DFT results

Compound & Symmetry & System & measured & Method & Remark & Result \\
\hline
Mg2TeSe & P-4m2, tetragonal & Br_Te defect, substituted fraction x = 1/8 & - & PET-OMat-S+D3(BJ) (machine-learned potential) & - & energy of substitution -0.2 eV \\
InGa2As3 & I-4m2 & - & - & PET-MAD-S 1.6 (machine-learned potential) & - & bulk modulus K 60 GPa \\
BP & - & free-standing 2D crystal & - & DFT-PBEsol & - & average in-plane Young's modulus of the sheet 135.5 N/m \\
GeSi2 & P3m1 & (11-20) surface, 3.9 Å film, hydrogen-capped & - & DFT-PBEsol & - & surface energy γ relative to the bulk crystal and gas-phase H2 0.213 J/m2 \\
V4GaS8 & F-43m & - & saturation moment per atom 0.062 μB & DFT-r2SCAN & - & magnetization M 0.4 μB per atom \\
NdBi2O4Br & P4/mmm & Ge substituting for Bi, 1 in 8 & - & DFT-PBEsol & - & density of electronic states g(E) within roughly 0.4 eV on either side of the Fermi level 0.611 states/eV per atom; near-EF spin polarization 99.12 %; net spin magnetic moment per cell 10.99 μB; highest spin moment of any atom 2.654 μB \\
Au2Ag & Immm, orthorhombic & Ga_Au defect, 25% Ga substitution & - & PW91 & - & density of electronic states g(E) within roughly 0.4 eV on either side of the Fermi level 0.287 states/eV per atom \\
PtRu2 & Immm, orthorhombic & - & - & PET-MAD-S 1.6 (machine-learned potential) & - & cell volume per atom 14 Å^3/atom \\
RuPtAuCu & Pmm2 & (110) surface, 9.0 Å film & - & DFT-PBE & - & vacuum work function 5.2 eV \\
wurtzite InAs(10-10) slab & - & 7.5 Å thick film & InAs (F-43m): ionisation energy 5.31 eV (photothreshold) & DFT-PBEsol & - & ionisation energy 4.9 eV \\
CaTe2 & Pa-3, cubic & As_Te defect, substituted fraction x = 1/16 & - & DFT-HSE06 & - & computed largest energy gap near the Fermi level 1.210 eV; computed HOMO-LUMO energy gap ΔEHL 0.835 eV; net spin magnetic moment per cell 1 μB; highest spin moment of any atom 0.306 μB \\
MoWSeTe3 & Pm, monoclinic & free-standing 2D crystal, 3 monolayers & - & r2SCAN+rVV10 & doubtful & electron affinity 4.5 eV \\
MoWN & Imma, orthorhombic & - & - & DFT-PBEsol & - & density of electronic states g(E) within roughly 0.2 eV on either side of the Fermi level 0.501 states/eV per atom \\
Ga5InLaLi & P4/mmm, tetragonal & - & - & PET-OMat-S (machine-learned potential) & - & alloy formation enthalpy from the P4/mmm parent compounds LiLaIn6 and LiLaGa6 18.13 meV/atom \\
AgKTe(100) slab & P4/nmm, tetragonal & 11.8 Å thick film & - & DFT-PBEsol & - & computed direct band gap 0.810 eV \\
Al4WTi & Amm2, orthorhombic & - & - & EAM (force field) & - & bulk modulus K 72 GPa \\
WC-type TaC & P-6m2, hexagonal & Mo_Ta defect, substituted fraction x = 1/18 & - & DFT-r2SCAN & - & energy of substitution 0.2 eV \\
dhcp Cu(0001) slab & - & 14.5 Å thick film & Cu (Fm-3m): mean surface energy 1.725 J/m² (crystal-vapour) & PW91 & doubtful: it includes the strain energy of another functional's geometry & E_surf 1.2 J/m2 \\
Sn2SeS3 & P-3m1, trigonal & - & - & PBE+D3(BJ) & - & cell volume per atom 23 Å^3/atom \\
GaBAsSb & R3m & (11-20) surface, 7.7 Å film & - & HSE06@PBE & - & ionisation energy 5.1 eV \\
ZnCaF4 & Cmmm, orthorhombic & Al_Ca defect, substituted fraction x = 1/4 & - & DFT (LDA) & doubtful & net spin magnetic moment per cell 0.000 μB; highest spin moment of any atom 0.000 μB \\
4H-ZnS & - & - & band gap 3.85 eV (4H) & DFT (LDA) & - & computed largest energy gap near the Fermi level 2.073 eV; computed HOMO-LUMO energy gap ΔEHL 2.073 eV \\
NiCoHfSi2 & C2/m, monoclinic & - & - & WC & doubtful: it includes the strain energy of another functional's geometry & enthalpy of formation -0.8 eV per atom \\
α-Ga4GeO8 & C2/m, monoclinic & neutral Va_O defect (next to 4 Ga), supercell size: 26 atoms & - & HSE06@PBE & - & computed largest energy gap near the Fermi level 2.829 eV; computed HOMO-LUMO energy gap ΔEHL 2.829 eV \\
dolomite-type BaB2TiO6 & R-3, rhombohedral & - & a = 5.021, c = 16.384 Å (diffraction) & DFT-r2SCAN & - & lattice parameter a 5.044 Å; cell parameter along the c axis 16.41 Å \\
Bi2MgO6 & Pmn2_1, orthorhombic & - & - & DFT-PBEsol & - & cell volume per atom 13 Å^3/atom \\
MoWO4 & - & free-standing 2D crystal & - & TPSS & doubtful: it includes the strain energy of another functional's geometry & enthalpy of formation -1.9 eV per atom \\
Li2O & Fm-3m & (111) surface, 21.4 Å film & - & DFT-PBE & - & electron affinity 1.0 eV \\
Al3BAs4 & R3m, rhombohedral & - & - & DFT-HSE06 & - & computed direct band gap 1.150 eV \\
CuSe2 & Pnnm & Cd substituting for Cu, 1 in 8 & - & DFT-PBEsol & - & lattice parameter a 5.008 Å; length of lattice vector b 6.189 Å; cell parameter along the c axis 3.779 Å; mean dopant–neighbour distance over the 6 closest atoms 2.754 Å; change in cell volume per atom 3.477 % \\
Rb2S3 & Cmc21 & (100) surface, 7.4 Å film & - & DFT-PBE & - & computed bandgap energy 1.7 eV \\
NiSi & Pmmn & (110) surface, 6.6 Å film & - & DFT (LDA) & - & E_surf 1.3 J/m2 \\